DFT results

Hg6SeTe5 (#156), neutral selenium self-interstitial (Se_{i}), 36-atom host supercell, chemical potentials taken from the elemental phases
functional: PBEsol+D3(BJ)
remark: doubtful: it includes the strain energy of another functional's geometry
defect formation energy: 0.58 eV

HfSSnTe3 (#6), 2D sheet, 1-layer-thick film
functional: LDA+SOC
remark: doubtful
E_vac − E_F: 5.48 eV

zabuyelite (Li2CO3) (C2/c), (001) surface, 5.8 Å film
functional: DFT-PBEsol
calculated E_gap: 5.26 eV
experimental value: bulk Li2CO3 (C2/c): optical gap = 7.5 eV (roughly, between 7.1 and 7.6 eV by the onset's assumed shape, at 295 K, by reflection electron energy loss spectroscopy)

3R-MoS2, 2D sheet, 2-layer stack
functional: PET-OMat-S+D3(BJ) (machine-learned potential)
energy of cleavage: 0.48 J m-2

(11-20) Al3GaN3P surface (#156), 8.2 Å slab
functional: DFT-PBE
E_vac − E_CBM: 3.53 eV

ordered Sb2Se1.5Te1.5 (#6)
functional: r2SCAN+D3(BJ)
remark: doubtful: it includes the strain energy of another functional's geometry
formation enthalpy: -0.17 eV/atom

zirconium tin sulfide ZrSnS4 (#12), 2D sheet, 1-layer-thick film
functional: rev-vdW-DF2
ionization potential: 6.71 eV

alumotantite (AlO4Ta), (010) slab, 17.1 Å slab
functional: MACE-MPA-0+D3(BJ) (machine-learned potential)
surface formation energy: 1.46 J m-2

NbS2Se2W (#156)
functional: PBE+D3(BJ)
a: 3.286 Å
c lattice constant: 12.31 Å

cadmium lead selenide CdPb3Se4 (#221)
functional: optB88-vdW
formation enthalpy: -0.58 eV/atom

wurtzite MgTe (P63mc), (10-10) surface, 4.0 Å film
functional: PW91
ionization potential: 5.86 eV

(010) intermetallic Ca3Au surface (#62), 9.7 Å slab
functional: DFT (r2SCAN)
mean nearest-neighbor separation: 3.007 Å
slab thickness d between the centres of the outermost atoms: 8.304 Å
smallest interatomic separation: 3.004 Å